Simulation summary

* 2H-NbS₂: HSE06 theoretical direct gap E_g^dir 0.63 eV
* Sr₂YMnO₅ [P4/nmm]: r2SCAN+U theoretical direct gap E_g^dir 1.53 eV
* CaFe2O4-type NaMn₂O₄: r2SCAN+U theoretical direct gap E_g^dir 0.81 eV
* Si₃BN₅ [R3̄]: r²SCAN theoretical direct gap E_g^dir 3.79 eV
* Ag2ZnI4 [I-4]: HSE06 theoretical direct gap E_g^dir 3.16 eV
* NaFeO(SeO₃) [Pbca]: r2SCAN+U+rVV10 theoretical direct gap E_g^dir 2.24 eV
* CaMgMnN2 [P-3m1]: HSE06 theoretical direct gap E_g^dir 1.48 eV, theoretical density 3.75 g/cm³, ΔE vs. competing phases -20 meV per atom
* orthorhombic antiperovskite Ca₃SiO [Pnma]: HSE06 theoretical direct gap E_g^dir 0.61 eV [observed: band gap = 0.87 eV (powder, diffuse reflectance)]
* Li₄CaTeI₄ [P3m1]: HSE06 theoretical direct gap E_g^dir 4.13 eV, theoretical band gap with SOC 3.42 eV
* ZrN₂O₅ [P1̄]: HSE06+D3 theoretical direct gap E_g^dir 4.51 eV, theoretical density 2.75 g/cm³
* CsGaSe₂-mC16: HSEsol theoretical direct gap E_g^dir 3.55 eV, theoretical density 4.46 g/cm³, ΔE vs. competing phases 18 meV per atom
* Sn₃O₄ [P4₂/mbc]: HSE06 theoretical direct gap E_g^dir 2.46 eV, theoretical band gap with SOC 2.35 eV [observed: Sn3O4 (phase not stated): band gap = 2.9 eV (approximate value)]
* Fe21Ga7O40 [C2]: r2SCAN+U theoretical direct gap E_g^dir 0.76 eV
* CsLiSi₂ [Fd3̄m]: HSE06 theoretical direct gap E_g^dir 1.17 eV, theoretical band gap with SOC 1.17 eV
* Au2MoO6 [P42/mnm]: HSE06 theoretical direct gap E_g^dir 1.57 eV
* Sc₄C₃ [I4̄3d]: HSE06 theoretical direct gap E_g^dir 1.01 eV
* SrCaAlNbO6 [R3]: HSE06 theoretical direct gap E_g^dir 4.85 eV
* Mg9Sb4As2 [C2/m]: HSE06+D3 theoretical direct gap E_g^dir 1.51 eV, theoretical density 3.95 g/cm³, ΔE vs. competing phases 44 meV per atom
* Sr₂YBiSe₅ [C2/m]: r²SCAN theoretical direct gap E_g^dir 2.28 eV
* ZnBe₃Se₄ [P4̄3m]: HSE06 theoretical direct gap E_g^dir 3.56 eV
* Na₂Mg₆(CO₃)₇ [P3̄c1]: HSE06 theoretical direct gap E_g^dir 7.19 eV, theoretical density 2.93 g/cm³, ΔE vs. competing phases 11 meV per atom
* Ca2ScAsS2 [I4/mmm]: r2SCAN+rVV10 theoretical direct gap E_g^dir 0.23 eV
* Bi2Sb2TeSe5 [P21/m]: HSE06 theoretical direct gap E_g^dir 0.65 eV
* BiAl₃Te₆ [P3̄1m]: r2SCAN+rVV10 theoretical direct gap E_g^dir 1.18 eV